[HSE06] orthorhombic Ni8ZnSi2 (001) in Immm, 10.6 Å film: theoretical VBM–CBM gap = 0.00 eV
[HISS] hexagonal Mg3La3PdAu2 (10-10) in P-62m, 20.1 Å film: theoretical VBM–CBM gap = 0.00 eV
[HSE06] Mg2CdZnS4 in Cm, (010) surface, 6.0 Å film: theoretical VBM–CBM gap = 3.80 eV
[LDA] hexagonal Zn3Se2Te (10-10) in P63mc, 7.1 Å film: theoretical VBM–CBM gap = 1.55 eV
[TASK] ScSe2, film, in (001) orientation,, about 10 Å thick, with S for the outermost Se: theoretical VBM–CBM gap = 1.94 eV
[PBEsol+DMFT] trigonal cobaltous bromide in P-3m1, 2D sheet, 4 layers: theoretical VBM–CBM gap = 4.21 eV; vs expt.: CoBr2 (P-3m1): band gap = 3.0 eV (film, 1 layer, scanning tunnelling spectroscopy)
[PBEsol] WReSe3S, 2D sheet: theoretical VBM–CBM gap = 0.00 eV
[r2SCAN] monoclinic V2CuNi in C2/m: theoretical VBM–CBM gap = 0.00 eV
[HISS] cubic La3Sb in Pm-3m: theoretical VBM–CBM gap = 0.00 eV
[r²SCAN+rVV10] GaAl4As4Sb in I-4m2, (100) surface, 4.1 Å film: theoretical VBM–CBM gap = 1.65 eV
[LDA] Ag2SnS2Te in Cmc21 (remark: doubtful: the gap is so narrow that the bands may be crossed or inverted): theoretical VBM–CBM gap = 0.10 eV
[N12] orthorhombic CaSn2S5 in Pmmn: theoretical VBM–CBM gap = 1.28 eV
[HSE06] tetragonal IrRhGe4 (110) in I41/amd, 4.2 Å film: theoretical VBM–CBM gap = 0.00 eV
[r2SCAN] Mg4GaPb in P4/mmm: theoretical VBM–CBM gap = 0.00 eV
[HSE12] tetragonal Li4Sr4Bi3Sb in I4mm: theoretical VBM–CBM gap = 1.38 eV
[HSE06] tetragonal Pb4SnS4Te in I4mm: theoretical VBM–CBM gap = 1.11 eV